Computed values

Compound & Space group & System & Method & Remark & Volume [Å³/atom] & expt. \\
\hline
Cs1 Po4 Rb2 Ta1 & I-42m & - & r2SCAN+D3(BJ) & - & 46.0 & - \\
Cd2Zn3S3Se2 & Imm2 & - & Stillinger-Weber (force field) & - & 22.9 & - \\
As1 Cu1 S1 Si1 & R3m & - & r2SCAN & - & 19.0 & - \\
purple gold (AuAl$_{2}$) & - & - & LDA & - & 17.7 & volume = 18.00 Å³/atom (diffraction) \\
Ba1 O4 Y2 & Fd-3m & - & SevenNet-l3i5 (machine-learned potential) & - & 18.2 & - \\
Mo1 N2 Zn1 & P6$_{3}$/mmc & ε$_{biax}$ = -1.5% in the (10-10) plane & r2SCAN & - & 9.6 & - \\
Ca1 Li1 P1 & P6$_{3}$/mmc & - & PBEsol & - & 18.7 & - \\
Ba1 S1 Se1 Te1 & Pmm2 & - & mBEEF & - & 30.9 & - \\
ordered HgSi$_{0.25}$Ge$_{0.75}$Te & P3m1 & ε$_{biax}$ = -2.25% in the (0001) plane & r2SCAN & - & 28.0 & - \\
In1 S3 Sb1 & Cmc2$_{1}$ & - & r2SCAN+D3(BJ) & - & 23.7 & - \\
Al1 Ca3 O1 & Pm-3m & uniaxial [110] strain of +1% & HSE03 & doubtful: the k-mesh, or the interpolation on it, may be too coarse & 22.8 & - \\
Al1 Ga1 Ti1 & P-6m2 & - & PET-OMAD-S (machine-learned potential) & - & 15.4 & - \\
Ni1 Ti2 W1 & Fm-3m & uniaxial [001] strain of +1% & r2SCAN & - & 14.6 & - \\
Nb3WO8 & Pm-3m & - & SevenNet-l3i5 (machine-learned potential) & - & 10.7 & - \\
SrMn2Sn2 & I4/mmm & - & LDA & - & 22.0 & - \\
Al1 Co2 Ge2 & P-3m1 & - & rSCAN & - & 13.2 & - \\
BaHgAsH & P4/nmm & -1.5% biaxial strain in the (001) plane & PET-MAD-S 1.6 (machine-learned potential) & - & 23.1 & - \\
Mo2 N1 & Pnnm & - & SevenNet-0 (machine-learned potential) & - & 12.2 & Mo2 N1 (I41/amd): volume = 11.76 Å³/atom (diffraction) \\
infinite-layer SrCuO$_{2}$ & - & ε$_{biax}$ = +0.8% in the (001) plane & r2SCAN & - & 13.3 & - \\
Fe2 Mn1 Ni1 & I4/mmm & ε$_{biax}$ = -1% in the (001) plane & r2SCAN & doubtful: it relaxed to a cell whose proportions differ from the given one's by over 8% & 12.0 & - \\
Bi3 O2 S3 & I4/mmm & uniaxial [100] strain of +3% & rVV10 & - & 21.8 & unstrained Bi3 O2 S3 (I4/mmm): volume = 20.31 Å³/atom (diffraction) \\
trigonal Se & - & - & r2SCAN+D3(BJ) & - & 27.0 & volume = 27.26 Å³/atom (diffraction) \\
Cu2 Hg1 S3 Se1 Si1 & Cm & - & PET-MAD-S 1.6 (machine-learned potential) & - & 20.0 & - \\
H6 Mg2 Sr1 & P4/mmm & at 8 GPa & MACE-MPA-0 (machine-learned potential) & - & 11.1 & - \\
Mn2 W1 & Fd-3m & - & r2SCAN & - & 12.1 & - \\
SrZrF6 & P312 & - & MS0 & - & 18.6 & - \\
C1 N2 Sn1 & P6$_{3}$/mmc & - & r2SCAN & - & 16.4 & - \\
K2GaInO4 & P2/m & - & LDA & - & 12.9 & - \\
ordered Hf$_{0.5}$Ti$_{0.5}$TaGe & I4mm & - & MACE-MPA-0 (machine-learned potential) & - & 17.9 & - \\
As3 Ga7 N1 P3 & R3m & - & PBEsol & - & 19.9 & - \\
Cl1 F1 K1 & I4/mmm & - & PBEsol & - & 21.6 & - \\
Ge4 Hf1 Mo1 Ni2 & P4mm & - & PBEsol & - & 14.7 & - \\